Computed values

* CsYSnCl₆ (P312, trigonal), -0.75% biaxial strain parallel to (0001): r²SCAN mean electronic dielectric constant ε∞ 2.722, mean long-wavelength refractive index 1.650, ne − no -0.149
* SrNiCu₂ (R3m, rhombohedral): r²SCAN volume 19 Å³/atom
* RbMoTeO₆ (P312, trigonal), +0.5% [0001] uniaxial strain: GGA-PBEsol volume 17 Å³/atom
* zinc-blende AlAs (F-43m): r²SCAN+D3(BJ) theoretical band-gap energy 1.8 eV; vs lab value: band gap 2.16 eV
* Sc3Ti3Ru2Al4 (I4/mmm), +6.75% shear strain between [100] and [001]: WC density of electronic states g(E) within roughly 0.4 eV on either side of the Fermi level 0.786 states/eV per atom
* In₂NP (P3m1, trigonal), +1.5% biaxial (0001) strain at constant perpendicular cell length: HSE06 strain energy per atom 5.560 meV atom⁻¹, average of the two in-plane principal stresses (tension taken as positive) 2.863 GPa
* K2PtCl6-type K₂SiH₆: r²SCAN ρ_calc 1.605 g/cm3, mean nearest-neighbour (NN) spacing 1.860 Å, lattice constant a 7.747 Å, avg. NN distance at the K site (12 neighbors) 2.759 Å; vs lab value: a = 7.843 Å (powder X-ray diffraction)
* CdPbO3 (R-3): r²SCAN+rVV10 (remark: doubtful: the gap is so narrow that the bands may be inverted) me* 0.12 m_e
* Mg3N2 (P63/mmc), -1.5% biaxial strain in the (0001) plane: r²SCAN strain energy per atom 5.394 meV atom⁻¹, average of the two in-plane principal stresses (tension taken as positive) -4.750 GPa
* Hf₂WNi (P4/mmm, tetragonal): GGA-PBEsol elastic Debye temperature θD 262.0 K
* Ca₂SnO₄ (Pbam, orthorhombic), +3% biaxial strain parallel to (001): HISS theoretical smallest valence-to-conduction band gap at the same k-point 5.490 eV, strain energy per atom 19.69 meV atom⁻¹, average of the two in-plane principal stresses (tension taken as positive) 7.835 GPa; vs lab value: unstrained Ca2SnO4 (Pbam): band gap 5.05 eV
* LiCaZnF₆ (P312, trigonal): PET-MAD-S 1.6 (machine-learned potential) compression modulus 66 GPa
* γ''-NbNi₃: PET-OMat-S (machine-learned potential) volume 12 Å³/atom; vs lab value: volume 12.14 Å³/atom (diffraction)
* BiRhF6 (R-3): N12 mean electronic dielectric constant ε∞ 3.470, mean long-wavelength refractive index 1.863
* WAg₃ (Pmmm, orthorhombic): PET-OMAD-S (machine-learned potential) (remark: without LO-TO splitting) ω_max(Γ) 185 cm^-1
* CaPt₃Cu₂ (P6/mmm, hexagonal): TM volume 17 Å³/atom